formula & space group & functional & volume [Å^3/atom] & measured \\
\hline
Ta₅Ge₃ (tantalum germanide) & I4/mcm & LAK & 17 & - \\
rock-salt europium monotelluride & - & DFT (PBE) & 35 & volume 35.68 Å³/atom (diffraction) \\
alpha-hexaboron monoxide & - & AM05 & 7 & volume 7.37 Å³/atom (diffraction) \\
cubic barium zirconium oxide & - & RPBE & 15 & volume 14.73 Å³/atom (diffraction) \\
K₂SO₄ (dipotassium sulfate) & Pnma & optB88-vdW & 15 & volume 15.50 Å³/atom (diffraction) \\
CeB₄ (cerium tetraboride) & P4/mbm & DFT (PBEsol) & 10 & volume 10.62 Å³/atom (diffraction) \\
UB₄ (uranium tetraboride) & P4/mbm & LAK & 10 & volume 9.96 Å³/atom (diffraction) \\
LiN₃ (lithium azide) & C2/m & optB88-vdW & 11 & - \\